r2SCAN meta-GGA run on Ce3O (P4/nmm) finished: V/N = 21.8 Å3/atom
r2SCAN meta-GGA run on NiY2 (P3m1, No. 156) finished: V/N = 24.6 Å3/atom
r2SCAN meta-GGA run on LaUPt2 (Pmmn) finished: V/N = 24.2 Å3/atom
HSE06 hybrid DFT run on SrCu3Ti4O12 (Im-3) finished: V/N = 10.2 Å3/atom
DFT (PBEsol) run on C4CrTi3 (P6_3/mmc, No. 194) finished: V/N = 9.4 Å3/atom
r2SCAN meta-GGA run on GaP2Se4Zr4 (P2/m, No. 10) finished: V/N = 22.6 Å3/atom
r2SCAN meta-GGA run on Ca3F2Nb4O12 (C2/c, No. 15) finished: V/N = 12.7 Å3/atom [lab value: Ca3F2Nb4O12 (P4332): volume = 13.59 Å³/atom (diffraction)]
r²SCAN+U run on Ag23BaCdF48Ni7 (P-1, No. 2) finished: V/N = 13.8 Å3/atom
r2SCAN meta-GGA run on TiNb4S4 (R-3m) finished: V/N = 15.8 Å3/atom
r2SCAN meta-GGA run on As4GeHf3O18 (Cm, No. 8) finished: V/N = 13.3 Å3/atom
DFT (PBEsol) run on La2Ru2Tm3 (P-1, No. 2) finished: V/N = 25.5 Å3/atom
r2SCAN meta-GGA run on YBO3 (R-3c) finished: V/N = 11.9 Å3/atom [lab value: YBO3 (Cmcm): volume = 10.89 Å³/atom (diffraction)]
r2SCAN meta-GGA run on Ga4HLa4Ni4 (I-42m, No. 121), nonmagnetic calculation finished: V/N = 19.9 Å3/atom
HSE06+D3 run on In3O2(OH)4F (P21/m) finished: V/N = 10.2 Å3/atom
r2SCAN meta-GGA run on BaNbO3 (P6_3/mmc, No. 194) finished: V/N = 14.2 Å3/atom [lab value: BaNbO3 (Pm-3m): volume = 13.18 Å³/atom (diffraction)]
r2SCAN meta-GGA run on Hf2N4RbTa (P6_3mc, No. 186) finished: V/N = 13.2 Å3/atom